DFT results

* tetragonal tantalum palladium telluride Ta2Pd9Te (P4/mmm): r²SCAN bare plasma frequency ωpl 2.54 eV, root-mean-square Fermi velocity 4.73 ×10⁵ m/s, resistivity–mean free path product (ρλ) 38.3 ×10⁻¹⁶ Ω m², lowest free-carrier plasma energy 1.87 eV, maximum plasma frequency 2.81 eV, resistivity–mean free path product along the best axis 30.2 ×10⁻¹⁶ Ω m²
* Ti6CoIn2 (P-62m): r²SCAN volume per atom 17.6 A^3/atom
* monoclinic GeRuTe (P2_1/c): r²SCAN volume per atom 19.4 A^3/atom
* tetragonal lanthanum scandium oxide La2Sc2O (P4/mmm): r²SCAN O quadrupolar coupling magnitude 1.52 MHz, highest zero-field quadrupole resonance frequency of the O nuclei 0.455 MHz
* ScRuSi2 (Pnma): r²SCAN (remark: metallic, and in good metals electrons carry most of the heat) bulk/shear modulus ratio 1.71, compressional wave velocity 6.69 km s⁻¹, shear-wave speed cs 3.84 km s⁻¹, mean sound velocity vm 4.26 km s⁻¹, TD 510 K, κL,min 1.3 W/m·K
* orthorhombic Ni5FeO4(BO3)2 (Pmc2_1): HSE largest magnitude of the magnetisation integrated over one Fe-centred atomic sphere 3.98 μ_B, largest magnitude of the magnetisation integrated over one Ni-centred atomic sphere 1.71 μ_B, largest magnitude of the magnetisation integrated over one O-centred atomic sphere 0.18 μ_B
* trigonal thallium calcium cerium bromide TlCaCeBr6 (P-31c): r²SCAN+U shifted to the HSE06 gap long-wavelength refractive index 1.71, electronic contribution to the dielectric constant 2.92, refractive index n (λ = 589 nm) 1.73, birefringence Δn at long wavelengths 0.014, double refraction for 589 nm light 0.014, Abbe no. 42
* CNAS (Ca3Al3NbSi2O14): r²SCAN shifted to the HSE06 gap long-wavelength refractive index 1.76, electronic contribution to the dielectric constant 3.09, refractive index n (λ = 589 nm) 1.78, birefringence Δn at long wavelengths 0.032, double refraction for 589 nm light 0.036, Abbe no. 47
* tetragonal lanthanum platinum gallium nitride LaPtGaN (P4/nmm): r²SCAN (remark: metallic, and in good metals electrons carry most of the heat) Wiedemann–Franz electronic thermal conductivity at 300 K 23 W/m·K, bulk/shear modulus ratio 2.41, compressional wave velocity 4.64 km s⁻¹, shear-wave speed cs 2.40 km s⁻¹, mean sound velocity vm 2.68 km s⁻¹, TD 307 K, κL,min 0.77 W/m·K
* triclinic C7H4O2ClF (P-1): HSE calculated band gap 4.30 eV
* rhombohedral Hg3(BF4)2 (R-3m): r²SCAN+rVV10 density of states at the Fermi energy including spin-orbit interaction 0.11 per eV per atom
* triclinic CsH2ClF8 (P-1): r²SCAN ⟨V_Bader⟩(Cs) 35.8 Å³, ⟨V_Bader⟩(H) 1.2 Å³, ⟨V_Bader⟩(Cl) 7.6 Å³, ⟨V_Bader⟩(F) 16.7 Å³
* cubic V-Mn-Ru compound VMnRu2 (Fm-3m): r²SCAN calculated band gap 0.00 eV
* hexagonal tantalum cobalt silicide Ta2Co3Si (P6_3/mmc): r²SCAN bare plasma frequency ωpl 2.92 eV, root-mean-square Fermi velocity 2.09 ×10⁵ m/s, resistivity–mean free path product (ρλ) 13.7 ×10⁻¹⁶ Ω m², lowest free-carrier plasma energy 2.84 eV, maximum plasma frequency 3.07 eV, resistivity–mean free path product along the best axis 12.5 ×10⁻¹⁶ Ω m²
* monoclinic Sr3Si2As4 (C2/c): r²SCAN+rVV10 bulk/shear modulus ratio 1.47, compressional wave velocity 4.65 km s⁻¹, shear-wave speed cs 2.78 km s⁻¹, mean sound velocity vm 3.07 km s⁻¹, TD 306 K, κL,min 0.64 W/m·K
* monoclinic TlH2PO4 (P2_1/c): r²SCAN 3p orbital population per P atom (occupied states) 1.1, occupied P 3p band center relative to the valence band maximum -5.35 eV, 2p orbital population per O atom (occupied states) 5.0, occupied O 2p band center relative to the valence band maximum -3.05 eV
* trigonal FeAlTeO6 (P-31c): r²SCAN+U Fe spin moment magnitude (with SOC) 4.10 μ_B
* orthorhombic potassium oxide K2O2 (Immm): r²SCAN shifted to the HSE06 gap photon energy at which the direct absorption coefficient reaches 1 μm⁻¹ 4.18 eV, calculated absorption threshold measured from the band-gap energy 0.27 eV, photon energy at which the direct absorption coefficient reaches 10 μm⁻¹ 5.51 eV, α_direct at λ = 589 nm 0.00 per μm, η_max of an ideal 0.5 μm thick solar cell (direct transitions only) 0.0 %
* tetragonal Gd2O2IBr (P4mm): HSE calculated Eg^dir 4.70 eV, calculated E_gap with SO coupling 4.29 eV
* HfTa5B4 (P4/m): r²SCAN bare plasma frequency ωpl 4.91 eV, root-mean-square Fermi velocity 5.99 ×10⁵ m/s, resistivity–mean free path product (ρλ) 12.6 ×10⁻¹⁶ Ω m², lowest free-carrier plasma energy 4.45 eV, maximum plasma frequency 5.72 eV, resistivity–mean free path product along the best axis 9.32 ×10⁻¹⁶ Ω m²
* orthorhombic cesium zinc sulfide Cs2Zn3S4 (Ibam): r²SCAN+rVV10 shifted to the HSE06 gap long-wavelength refractive index 2.13, electronic contribution to the dielectric constant 4.53, refractive index n (λ = 589 nm) 2.20, birefringence Δn at long wavelengths 0.057, double refraction for 589 nm light 0.065, Abbe no. 22
* hexagonal Ti5Ge3N (P6_3/mcm): r²SCAN N(EF) 0.51 per eV per atom
* cubic Ti-V-W-Al compound TiVWAl (F-43m): r²SCAN first-neighbor distance r(Ti–Al) 2.70 Å, first-neighbor distance r(Ti–W) 2.70 Å, first-neighbor distance r(V–W) 2.70 Å
* orthorhombic Nb-V-W compound Nb6VW (Amm2): r²SCAN ⟨V_Bader⟩(Nb) 17.2 Å³, ⟨V_Bader⟩(V) 13.6 Å³, ⟨V_Bader⟩(W) 21.5 Å³
* hexagonal Ta-V-Rh compound Ta2V3Rh (P6_3/mmc): r²SCAN volume per atom 15.0 A^3/atom
* triclinic PbAl2(SeO3)4 (P1): r²SCAN shifted to the HSE06 gap + spin-orbit coupling photon energy at which the direct absorption coefficient reaches 1 μm⁻¹ 4.91 eV, calculated absorption threshold measured from the band-gap energy 0.05 eV, photon energy at which the direct absorption coefficient reaches 10 μm⁻¹ 5.09 eV, α_direct at λ = 589 nm 0.00 per μm, η_max of an ideal 0.5 μm thick solar cell (direct transitions only) 0.0 %
* rhombohedral cesium sodium lead bromide Cs3Na3PbBr8 (R-3m): r²SCAN+rVV10 average net Bader charge per Cs atom 0.83 e, average net Bader charge per Na atom 0.88 e, average net Bader charge per Pb atom 1.17 e, average net Bader charge per Br atom -0.79 e
* tetragonal strontium cobalt rhodium phosphide SrCoRhP2 (I-4m2): r²SCAN volume per atom 17.7 A^3/atom
* cubic CsCdCl3: r²SCAN + spin-orbit coupling r2SCAN-calculated gap including spin-orbit effects 2.52 eV [measured: CsCdCl3 (P63/mmc): optical gap = 4.75 eV (optical absorption)]
* orthorhombic Y-Zn-Ga compound Y2Zn5Ga (Cmcm): r²SCAN absorption cross section per unit volume of a small sphere in water from 400 to 700 nm 18 μm²/μm³, absorption cross section per unit volume of a small sphere in water from 700 to 1350 nm 5.3 μm²/μm³
* Li4Ba3Si2N6 (C2/m): r²SCAN average net Bader charge per Li atom 0.87 e, average net Bader charge per Ba atom 1.35 e, average net Bader charge per Si atom 3.05 e, average net Bader charge per N atom -2.27 e
* CaYAg2 (P4/mmm): r²SCAN N(EF) 0.71 per eV per atom